Computed values

Formula  Space group  System  Theory  Remark  Result  measured
L1₂-ordered AgPt3  -  point defect Mn_Ag, 1 out of 8  PBE  -  electronic density of states near the Fermi level (within about 0.4 eV) 0.901 states/eV per atom; spin polarisation near the Fermi level 1.33 %; M_tot per cell 4.428 Bohr magnetons; largest single-site spin moment (m_max) 3.771 Bohr magnetons  -
tetragonal Ge1 Si1 W1  I4mm  -  RPBE  -  electronic density of states near the Fermi level (within about 0.2 eV) 0.184 states/eV per atom; mean Fermi speed 4.757 10⁵ m/s  -
B2 iron rhodium(110) slab  -  8.4 Å slab  PBEsol  -  spin polarisation near the Fermi level -52.33 %; largest single-site spin moment (m_max) 3.175 Bohr magnetons  -
Al5 Mg1  -  (010)-oriented slab, thickness ≈ 7 Å, indexed as {110} in the underlying cubic cell  PBEsol  -  electron work function 3.93 eV  -
W3VS8  P-6m2  Bi substituting for W (site 2 of 2), 11.1% Bi  LDA  -  electronic density of states near the Fermi level (within about 0.4 eV) 0.298 states/eV per atom; spin polarisation near the Fermi level -1.38 %; M_tot per cell 0.249 Bohr magnetons; largest single-site spin moment (m_max) 0.074 Bohr magnetons  -
monoclinic ordered Sn0.5Si0.5STe  Pm  nanosheet, 1 monolayer  r2SCAN+rVV10  -  electronic density of states near the Fermi level (within about 0.2 eV) 0.294 states/eV per atom  -
tetragonal Al6 Ta1 Ti1  P4/mmm  point defect Pb_Al (next to 8 Al and 4 Ta), 1 out of 24  PBE  -  electronic density of states near the Fermi level (within about 0.4 eV) 0.306 states/eV per atom  -
orthorhombic antimony triselenide (Sb2Se3)  Pnma  nanosheet, 2-layer  HSE06@PBE  -  IP 5.24 eV  Sb2Se3 (orthorhombic, Pbnm setting, Pnma): ionisation energy = 5.13 eV ((100) face, XPS valence band edge and secondary electron cut-off)
trigonal Cd2 Se2 Te1 Zn1(11-20) slab  P3m1  8.8 Å slab  HSE06@PBE  -  IP 6.07 eV  -
tetragonal Ge2 Ir1 Ni1 Pd2(001) slab  P-4m2  6.4 Å slab  PBE  -  mean nearest-neighbour (NN) spacing 2.570 angstrom; slab thickness d between the centres of the outermost atoms 4.313 angstrom; minimum interatomic distance 2.517 angstrom  -
SrIr2  Fd-3m  Au substituting for Ir, 1 in 16  PBE  -  ΔE_sub -0.69 eV  -
beta-cristobalite silica(110) slab  I-42d  8.8 Å slab  PBE+D3(BJ)  -  IP 8.16 eV  SiO2 (amorphous): ionisation energy = 9.4 eV
A15 triniobium aluminide  -  -  PBE  -  electronic density of states near the Fermi level (within about 0.4 eV) 1.280 states/eV per atom  -
AlIn3O6  R3  -  PBEsol+D3  -  atomic volume 11.4 A^3/atom  -
orthorhombic aluminum niobate (AlNbO4)  Pnc2  -  PBEsol  without LO-TO splitting  maximum zone-center phonon frequency (no LO-TO splitting) 865 1/cm  -
tetragonal Cd3 S2 Se1  I4/mmm  point defect As_S, x_As = 10%  PBE+D3(BJ)  doubtful  electronic density of states near the Fermi level (within about 0.4 eV) 0.220 states/eV per atom  -
Cs2TiBrI5  I4mm  -  LDA  -  lattice parameter a 7.783 angstrom; unit-cell edge length c 10.86 angstrom; D_calc 5.189 g/cm^3; mean nearest-neighbour (NN) spacing 2.916 angstrom; nearest-neighbor distance averaged over I atoms 2.723 angstrom  -
cubic copper (Cu)  Fm-3m  (001) facet, 7.1 Å slab  r2SCAN+rVV10  -  electronic density of states near the Fermi level (within about 0.2 eV) 0.306 states/eV per atom  -
orthorhombic B1 Ga3 N1 P3  Amm2  -  MACE-MPA-0 (machine-learned potential)  -  atomic volume 16.0 A^3/atom  -
hexagonal actinium nitride (AcN)  P63mc  point defect O_N, 1 out of 24  r2SCAN  doubtful  electronic density of states near the Fermi level (within about 0.4 eV) 0.052 states/eV per atom  -
trigonal ordered In0.5Ga0.5S0.5Se0.5  P3m1  nanosheet, 1 monolayer  HSE06@PBE  doubtful  IP 6.34 eV  -
tetragonal ordered Cd0.6Hg0.4Se0.2Te0.8  I-4m2  -  PET-OMAD-S+D3(BJ) (machine-learned potential)  without LO-TO splitting  maximum zone-center phonon frequency (no LO-TO splitting) 178 1/cm  -
BiSbSeTe2  R3m  sheet, 3 layers  PBE+D3(BJ)  doubtful  E_vac − E_CBM 4.64 eV  -
monoclinic ordered Mg0.6Zn0.4O(100) slab  C2/m  17.5 Å slab  SevenNet-l3i5 (machine-learned potential)  -  surface energy 2.22 J/m²  -
trigonal H4 Mg3 O5  P-3m1  point defect Vac_Mg^{0} (site 2 of 2), 48 atoms per supercell, pure elements as reference  r2SCAN+rVV10  doubtful: it includes the strain energy of another functional's geometry  formation energy 10.47 eV  -
orthorhombic Al4 As5 B1  Imm2  -  PBE+D4  -  directional harmonic mean hole mass ⟨1/mh*⟩⁻¹ 0.214 m_0  -
wurtzite GaAs  P63mc  (10-10) surface, 6.9 Å film  PET-OMAD-S (machine-learned potential)  -  surface energy 0.56 J/m²  GaAs (F-43m): surface energy = 0.76 J/m² ((110) face, fracture surface energy)
triclinic ordered MgSn0.25Ge0.25Si0.5N2  P1  -  PBEsol  -  K0 157 GPa  -
monoclinic ordered BaNCSI0.5Cl0.5  Pm  -  MACE-MPA-0+D3(BJ) (machine-learned potential)  -  ΔHf -1.17 eV/atom  -
hexagonal Ga1 Pb1 Y1  P-62m  -  PBEsol  -  lattice parameter a 7.666 angstrom; unit-cell edge length c 4.232 angstrom; D_calc 8.460 g/cm^3; mean nearest-neighbour (NN) spacing 2.860 angstrom; minimum interatomic distance 2.796 angstrom  -
monoclinic C1 Nb1 Ta1  C2/m  point defect Ta_Nb^{0}, (11-20) biaxial strain ε = +1.5%, 24-atom cell, relative to the pure elements  PET-MAD-S 1.6 (machine-learned potential)  -  formation energy -0.12 eV  -
rhombohedral ordered Mg0.5Zn0.5O  R-3m  point defect F_O, 1 out of 14  PBE  doubtful: it includes the strain energy of another functional's geometry  ΔE_sub 0.87 eV  -